- hexagonal CaSO4 (P6_222): MACE-MPA-0 (machine-learned potential) formation energy -2.38 eV atom⁻¹; vs lab value: formation enthalpy -2.4619 eV/atom (soluble α, 298 K)
- cubic FeTiLa2O6 (Fm-3m): r2SCAN meta-GGA formation energy -3.19 eV atom⁻¹
- In2Ga2AlP5 (C222): DFT (PBEsol) (remark: doubtful: it relaxed to a cell whose proportions differ from the given one's by over 8%) formation energy -0.34 eV atom⁻¹
- rhombohedral Nb2Ti3N5 (R-3m): PET-OMat-S (machine-learned potential) formation energy -1.44 eV atom⁻¹
- monoclinic Ga3P2As (Cc): PET-OMat-S (machine-learned potential) formation energy -0.39 eV atom⁻¹
- YIn2N3 (C2/c): DFT-LDA (remark: doubtful: it includes the strain energy of another functional's geometry) formation energy -0.91 eV atom⁻¹
- Mo4Se5Te3 (P3m1): PBE+D3(BJ) formation energy -0.50 eV atom⁻¹
- PbHfO3 (Pnma): AM05 (remark: doubtful: it includes the strain energy of another functional's geometry) formation energy -2.48 eV atom⁻¹
- tetragonal Ti2BaSrO6 (P4/mmm): SevenNet-0 (machine-learned potential) formation energy -3.15 eV atom⁻¹
- rhombohedral MoW2N3 (R32), R32 ordering, 58% unlike pairs: MACE-MPA-0 (machine-learned potential) formation energy -0.31 eV atom⁻¹
- trigonal CSi5 (P3m1): DFT-LDA formation energy 0.28 eV atom⁻¹
- trigonal Al3BN4 (P3m1): DFT (PBEsol) formation energy -1.17 eV atom⁻¹
- GaInO3 (R-3c): SevenNet-l3i5 (machine-learned potential) formation energy -1.58 eV atom⁻¹
- monoclinic W2CuCdO8 (P2): DFT-LDA formation energy -2.01 eV atom⁻¹
- rhombohedral TaNa2AsO6 (R-3): DFT (PBEsol) (remark: doubtful: it includes the strain energy of another functional's geometry) formation energy -2.10 eV atom⁻¹
- tetragonal SnCuBaO4 (I4mm): DFT (PBEsol) formation energy -1.45 eV atom⁻¹
- tetragonal TiHfSrBaO6 (P4_2/mmc): MACE-MPA-0+D3(BJ) (machine-learned potential) formation energy -3.47 eV atom⁻¹
- tetragonal NbHf2N3 (I4/mmm): DFT (PBEsol) formation energy -1.72 eV atom⁻¹
- NbSe2 (I41/a): DFT (PBEsol) formation energy -0.66 eV atom⁻¹
- tetragonal ZrHfSi2O8 (I-4m2): MS2 (remark: doubtful: it includes the strain energy of another functional's geometry) formation energy -3.34 eV atom⁻¹
- monoclinic ZrSc2SrO6 (P2_1/c): DFT (PBEsol) formation energy -3.29 eV atom⁻¹
- rhombohedral perovskite NbKO3, starting from the R3m structure: SevenNet-0 (machine-learned potential) formation energy -2.48 eV atom⁻¹; vs lab value: NbKO3 (orthorhombic perovskite, Amm2): formation enthalpy -1336 kJ/mol (powder, 298 K, oxide melt solution calorimetry with thermochemical cycle)
- tetragonal AlCdCoRu (P4mm): optB88-vdW (remark: doubtful: it includes the strain energy of another functional's geometry) formation energy -0.09 eV atom⁻¹
- Sr2PbZrO6 (Fm-3m): DFT (PBEsol) formation energy -2.55 eV atom⁻¹
- trigonal Ge2Ga2Te5 (P-3m1): DFT-LDA formation energy -0.14 eV atom⁻¹
- CdHg2Se3 (Cm): PET-OMAD-S (machine-learned potential) formation energy -0.32 eV atom⁻¹
- trigonal Pt2RuMo3Si3 (P3m1): DFT (PBEsol) (remark: doubtful: it includes the strain energy of another functional's geometry) formation energy -0.13 eV atom⁻¹
- Ba2YNi3O7 (Pmmm): PBE+U formation energy -2.23 eV atom⁻¹
- monoclinic GaAuCa6 (C2/m): DFT (PBE) formation energy -0.28 eV atom⁻¹
- Ge3TiO8 (C2/m): MACE-MPA-0+D3(BJ) (machine-learned potential) formation energy -2.20 eV atom⁻¹
- cubic GaTa4Te4Se4 (F-43m): LAK (remark: doubtful: it includes the strain energy of another functional's geometry) formation energy -0.60 eV atom⁻¹
- tetragonal ZnSn2O3 (P4/nmm): DFT-LDA (remark: doubtful: it includes the strain energy of another functional's geometry) formation energy -1.44 eV atom⁻¹